First-principles data

Formula, Symmetry, System, Theory, Remark, Result, measured
ordered Ge₀.₇₅Si₀.₂₅, R3m, -0.75% biaxial strain in the (0001) plane, PET-OMat-S (machine-learned potential), -, lowest zone-center optical phonon frequency (negative if imaginary) 66.85 cm^-1, -
HgZn5S3Se3, P3m1, -, Stillinger-Weber (force field), -, G_H 30.93 GPa; Young's modulus (Voigt–Reuss–Hill average) 81.70 GPa; C11 114.4 GPa; C12 54.28 GPa; C13 53.51 GPa; C33 132.8 GPa, -
rhombohedral WS₂, -, -, PBE+D3(BJ), -, average electron effective mass 0.53 m0, -
YOI, P4/nmm, -, optB88-vdW, -, hole eff. mass (directional harmonic avg.) 0.664 m0, -
ZrGeSiS₆, P2, -, DFT-LDA, -, theoretical direct band gap 1.269 eV, -
ordered In₀.₄Al₀.₆As, C2, -, r2SCAN meta-GGA, -, hole eff. mass (directional harmonic avg.) 0.190 m0, -
CoFeSb₄, P2/m, -, r2SCAN meta-GGA, -, density of states at the Fermi energy 0.136 states/eV per atom; near-E_F spin polarization 15.90 %; largest on-site spin moment 0.813 μ_B, -
RuTiO₃, Cc, -, revTPSS, doubtful: it includes the strain energy of another functional's geometry, formation energy -2.0 eV/atom, -
Hf2ZrNbO8, Amm2, +4.5% shear strain between [001] and [010], DFT-LDA, doubtful, mean density of states in a window of roughly ±0.4 eV centred on E_F 0.308 states/eV per atom, -
CaI₂, Pnnm, -, GGA-PBEsol, without LO-TO splitting, highest optical phonon frequency at Γ 194 cm^-1, -
Al₃Ga₃NAs₅, Pmm2, -0.8% biaxial strain in the (001) plane, MACE-MPA-0 (machine-learned potential), -, strain energy 0.710 meV per atom; average of the two in-plane principal stresses (tension taken as positive) -0.673 GPa, -
ordered Sn₀.₅Si₀.₅O₂, C2, -, GGA-PBE, -, mean Sn-site bond distance (CN = 4) 1.963 Å, -
TaVSe₄, P6̄m2, spins ferromagnetic, PBE+D3(BJ), -, theoretical energy gap 0.0 eV, -
cubic double perovskite MoFeBa₂O₆, -, -, GGA-PBEsol, -, mean density of states in a window of roughly ±0.2 eV centred on E_F 0.193 states/eV per atom; near-E_F spin polarization -100 %; largest on-site spin moment 3.874 μ_B, "ordered moment = 4.1 μB (for Fe, 10 K, neutron powder diffraction)"
InAuMn₆C₂, P4/mmm, -, MACE-MPA-0 (machine-learned potential), without LO-TO splitting, highest optical phonon frequency at Γ 533 cm^-1, -
AgCr₂O₄, Fd3̄m, -, r2SCAN meta-GGA, -, largest on-site spin moment 2.770 μ_B, -